Calculated properties

Formula	Space group	System	Functional	Remark	Theoretical bandgap [eV]	expt.
ε-FeSi	P213	+1.6% biaxial strain in the (001) plane, other dimensions held	HSEsol	doubtful: the k-points may have missed a band edge, or a crossing of bands	1.42	unstrained FeSi (B20 (ε), P213): band gap 0.05 eV
Ba₆ZrSnO₂	P4/mmm, #123	uniaxial [001] strain of +1%	DFT (LDA)	-	0.00	-
Hf₂TaNbC₄	C2/m, #12	biaxially strained by -0.5% in the (001) plane	BLYP	-	0.00	-
GeSSe	P3m1, #156	-	DFT (LDA)	-	0.00	-
ordered Hf₀.₇₅Zr₀.₂₅O₂	Amm2, #38	uniaxial [010] strain of -0.8%	DFT (LDA)	-	4.35	-
TaSi2	Cmcm	-	DFT-PBE	-	0.00	TaSi2 (P6422): band gap 0 eV (a metal, no gap)
TaVP₂	C2, #5	biaxially strained by +1% in the (001) plane	DFT-PBEsol	-	0.00	-
Ti₄PdPt₃Sn₄	P4̄3m, #215	shear strain of +6.75% between the [110] and [001] directions	hybrid DFT (HSE06)	-	0.88	-
Ba2ZrTiO6	Amm2	-	DFT (LDA)	-	2.63	Ba2ZrTiO6 (alloy, Pm-3m): band gap 3.3 eV (diffuse reflectance)
8H-silicon carbide	-	-	PBE+D3(BJ)	-	1.76	band gap 2.8 eV (8-layer polytype, optical)
Y₂CdSe₄	Fd3̄m, #227	-	RPBE	-	0.64	-
zircon-type LuPO4	I41/amd	at 10 GPa	PBE0@PBE	-	9.26	LuPO4 (I41/amd) at ambient pressure: band gap 8.27 eV (approximate)